- indium(II) oxide in I4/mmm, No. 139: r²SCAN crystallographic density Dx 5.97 g/cm3, energy relative to competing phases -5 meV atom⁻¹, energy of cohesion 4.17 eV per atom
- Cu3SbTe4 in I-42m, (102) surface: r²SCAN work function 5.06 eV
- TaZr2C2 (10-1) in C2/c, No. 15: r²SCAN r²SCAN ΔE_ads(H) -0.94 eV, adsorption energy of OH calculated with the r²SCAN functional -2.12 eV, E_ads(H) − E_ads(OH) (r²SCAN) 1.18 eV
- Al5CoGd in P4/mmm, No. 123: r2SCAN+rVV10 bulk modulus B 100 GPa
- Y3CuSn2 in Pnma, (001) surface: r2SCAN+rVV10 E_surf 1.35 J m-2
- tricadmium diarsenide in Ia-3, No. 206: r2SCAN+rVV10 crystallographic density Dx 6.34 g/cm3, energy relative to competing phases 13 meV atom⁻¹, energy of cohesion 2.16 eV per atom, Fermi-level density of states 0.00 per eV per atom [measured: Cd3As2 (I41/acd): density = 6.21 g/cm³ (300 K)]
- Heusler AlCu2Sc: r²SCAN bulk modulus B 119 GPa
- Sn2Hg3Ag4Se9 in P1, No. 1: r2SCAN+rVV10 crystallographic density Dx 6.77 g/cm3, energy relative to competing phases 26 meV atom⁻¹, energy of cohesion 2.79 eV per atom
- LiSrAs in Pnma: HSE06 calculated smallest valence-to-conduction band separation at the same k-point 1.73 eV, calculated electronic band gap Eg with SOC included 1.66 eV
- tritin tetraoxide in P2_1/c, No. 14: r²SCAN elongation of the Wulff shape 1.33, flatness of the crystal's equilibrium form 6.62, fraction of the Wulff shape covered by the predominant {hkl} family 79 %, formation energy ΔEf for a 5 nm crystallite -1.539 eV per atom
- Al4CuPd2 in P4/mmm, No. 123: r²SCAN crystallographic density Dx 6.03 g/cm3, energy relative to competing phases 39 meV atom⁻¹, energy of cohesion 4.38 eV per atom, Fermi-level density of states 0.28 per eV per atom
- Al2InP3 in Cc, No. 9: DD-RSH-CAM with spin-orbit coupling calculated electronic band gap 2.43 eV
- Au3Zr4 in I4/mmm, No. 139: r²SCAN V/N 20.4 Å³ per atom
- AgRbO in I4/mmm, No. 139: HSE06 calculated smallest valence-to-conduction band separation at the same k-point 2.85 eV, calculated electronic band gap Eg with SOC included 2.81 eV
- eulytine (bismuth orthosilicate): DD-RSH-CAM with spin-orbit coupling calculated electronic band gap 5.99 eV [measured: optical gap = 4.35 eV (single crystal, transmission cut-off wavelength)]
- FeHfAs (210) in Pnma, No. 62: r²SCAN r²SCAN ΔE_ads(F) -2.125 eV
- Y2Co3Al9 in Cmcm, (100) surface, no spin: r²SCAN work function 4.03 eV
- Cu2BiO4 in I4_1/a, No. 88, element: O, hole: whole: r2SCAN, with a whole hole first inflection point of the O K-edge with a full core hole 528.3 eV, energy of the first absorption maximum at the oxygen K edge in the full-core-hole (FCH) approximation 528.8 eV, full-core-hole (FCH) O 1s photoabsorption cross section at the lowest-energy peak 0.545 Mb, position of the most intense feature in the oxygen K-edge spectrum calculated with a full 1s hole 533.1 eV
- Cs2AgF4 in Cmce: r²SCAN ΔHf -2.32 eV per atom
- Au5Pm3 in P-62m, No. 189: r²SCAN (remark: 4f levels left out) calculated electronic band gap 0.00 eV
- Sr3FeTiO7 in I4mm: r²SCAN (remark: the magnetic order is undecided) maximum local magnetic moment 3.10 μB, μ_0M_s 0.29 T, unsigned degree of spin polarisation at EF 35 %, E(lowest non-FM order) − E(FM) 0.0 meV per magnetic atom
- Sn8Te7Se in R3m, No. 160: r2SCAN+rVV10 bulk modulus B 37 GPa
- epsilon-Ag2V4O11 in C2/m: r²SCAN bulk modulus B 90 GPa
- Ga2InN3 in Cmc2_1, No. 36: HSE06 electron complexity factor (HSE06) 0.9, me* (HSE06, lightest direction) 0.17 m_0, maximum eigenvalue of the electron effective mass tensor at the HSE06 level 0.18 m_0, HSE06 minimum direct CB1–CB2 splitting near the CBM 2.64 eV, assured electron complexity factor (HSE06) 0.9, assured electron density-of-states effective mass (HSE06) 0.17 m_0
- Mo7Ta in Immm, No. 71: r²SCAN elongation of the Wulff shape 1, flatness of the crystal's equilibrium form 1, area-weighted mean surface energy from the Wulff construction 3.12 J m-2, formation energy ΔEf for a 5 nm crystallite 0.317 eV per atom, sphericity (Wulff construction) 0.96
- In7Sc24SbS48 in R3, No. 146: HSE06 Eg^HSE06 1.83 eV
- Zr3YN4 in R-3m, No. 166: r²SCAN ΔHf -1.95 eV per atom
- Zr3Te2S4 in P3m1: r2SCAN+rVV10 ΔHf -1.54 eV per atom
- delta-Ni3Nb (102), spin polarization neglected: r2SCAN+rVV10 work function 4.76 eV
- rock-salt thorium monophosphide (100): r²SCAN r2SCAN E_ads(H2, molecular) -0.14 eV
- In3ZnBa (112) in I4mm, No. 107: r²SCAN (remark: on the In side of (112), next to Ba and In) r²SCAN barrier height ΔE‡ for dissociating adsorbed NH3 1.50 eV, r2SCAN NH3(g) dissociative chemisorption barrier 0.86 eV, adsorption energy ΔE_ads of NH3 dissociated into neighboring fragments, calculated with r2SCAN -0.23 eV, ETS(NH3 dissociation, r²SCAN) 0.857 eV
- CrIn3O6 in R-3, No. 148: r²SCAN bulk modulus B 179 GPa